Simulation summary

Formula; Space group; System; observed; Theory; Remark; Result
CdMgSSe; Pmm2, orthorhombic; at p = 1.5 GPa; -; GGA-PBEsol; -; "lowest optical phonon at the zone centre (negative if imaginary) 58.16 cm⁻¹; mean lattice thermal conductivity at 300 K 6.984 W/(m K); mean lattice thermal conductivity at 300 K with a single isotope of each element 7.177 W/(m K)"
Cl5FKPdRb2; Cm, monoclinic; -; -; GGA-PBEsol; -; "longitudinal speed of sound in a polycrystal 2.922 km/s; transverse speed of sound in a polycrystal 1.244 km/s; elastic Debye temperature 140.2 K"
lithium silver oxide (LiAgO2); Pmna, orthorhombic; -; -; r²SCAN; -; volume 11.5 Å³ per atom
Hf2SeS; Imma; -; -; BEEF-vdW; -; "density of states within about 0.2 eV of the Fermi level 0.438 states/eV per atom; shear modulus (Hill average) 47.80 GPa; Young's modulus (Hill average) 115.7 GPa; Poisson's ratio (Hill average) 0.210; longitudinal speed of sound in a polycrystal 3.597 km/s; transverse speed of sound in a polycrystal 2.179 km/s"
Ge3SiSn; Imm2, orthorhombic; -; -; GGA-PBEsol; -; lowest optical phonon at the zone centre (negative if imaginary) 45.92 cm⁻¹
chalcopyrite BeSiN2; I-42d; -; -; r²SCAN; -; "elastic constant C33 424.4 GPa; elastic constant C44 255.2 GPa; Poisson's ratio (Hill average) 0.187; longitudinal speed of sound in a polycrystal 12.25 km/s; transverse speed of sound in a polycrystal 7.602 km/s; elastic Debye temperature 1230 K"
Ti-Rh-Ag compound TiRhAg2; I4/mmm, tetragonal; at p = 4.5 GPa; -; r²SCAN; without LO-TO splitting; highest zone-center phonon frequency 239 cm⁻¹
Mg2ZnO3; Immm; -0.8% uniaxial strain along [001]; -; AM05; -; calculated smallest direct gap 3.616 eV
magnesium cadmium mercury selenide (MgCdHgSe3); Cm, monoclinic; -; -; GGA-PBEsol; without LO-TO splitting; highest zone-center phonon frequency 276 cm⁻¹
cesium lanthanum oxide (CsLaO2); P6_3/mmc, hexagonal; -; -; HSE; -; "density 5.986 g/cm³; mean distance to the nearest neighbour 2.636 Å; lattice constant a 3.760 Å; lattice constant c 13.77 Å; mean distance from the Cs site to its 6 nearest neighbours 3.139 Å"
LaIrZn; P-6m2; -; -; RPA@r2SCAN; -; formation energy -0.51 eV per atom
chromium tetraboride (CrB4); Immm, orthorhombic; -1.6% [100] uniaxial strain; unstrained CrB4 (Immm): volume = 7.48 Å³/atom (293 K, diffraction); DFT-LDA; -; volume 7.1 Å³ per atom
NbNi4; I4/m; -; -; PET-OMat-S (machine-learned potential); -; "elastic constant C44 105.4 GPa; Poisson's ratio (Hill average) 0.346; longitudinal speed of sound in a polycrystal 5.696 km/s; transverse speed of sound in a polycrystal 2.765 km/s; elastic Debye temperature 402.7 K"
Zr-Ti-Pd compound ZrTiPd; P4/nmm, tetragonal; -0.8% isotropic strain within the (001) plane; -; PBEsol+DMFT; -; "largest lasting moment of a d shell in the paramagnet 0.141 μB; largest instantaneous moment of a d shell 1.664 μB; mass enhancement of the quasiparticles 1.081"
Ga3N2As; P3m1; -; -; AM05; -; density of states within about 0.2 eV of the Fermi level 0.124 states/eV per atom
AsCa2PS6; R3, rhombohedral; +1% isotropic strain within the (0001) plane; -; HSE06+D3; -; "lattice constant a 6.633 Å; lattice constant c 20.07 Å; density 2.465 g/cm³; mean distance to the nearest neighbour 2.242 Å; shortest distance from Ca to its first shell of neighbours 2.847 Å; longest distance from Ca to its first shell of neighbours 2.916 Å"
BrGeI2In; Cm, monoclinic; -; -; r2SCAN+rVV10; -; formation energy -0.67 eV per atom
Gd3ScO; Pm-3m; +1.2% biaxial strain in the (001) plane; -; MACE-MPA-0 (machine-learned potential); not the ground state; "energy relative to the unstrained cell 2.310 meV/atom; mean in-plane stress, positive in tension 1.268 GPa"
CoMgSb; F-43m; -; -; GGA-PBEsol; -; volume 17.8 Å³ per atom
Ta5Pd; Cmmm; -; -; rVV10; -; density of states within about 0.4 eV of the Fermi level 0.914 states/eV per atom
Rh-Pt-Zn-In compound RhPtZnIn; Pmmm, orthorhombic; -; -; HSE; -; "transverse speed of sound in a polycrystal 2.350 km/s; elastic Debye temperature 314.9 K"
CdZn3O4; Amm2; on the lattice of MgZn3O4; CdZn3O4 (alloy, P63mc): band gap = 2.46 eV (film, near-band-edge luminescence); DFT-LDA; -; calculated smallest direct gap 0.346 eV
vanadium silver silicide (VAgSi2); P4/mmm, tetragonal; -; -; HSE; -; calculated band gap 0.00 eV
B2O5SrZn; C2, monoclinic; -; -; r²SCAN; without LO-TO splitting; highest zone-center phonon frequency 1364 cm⁻¹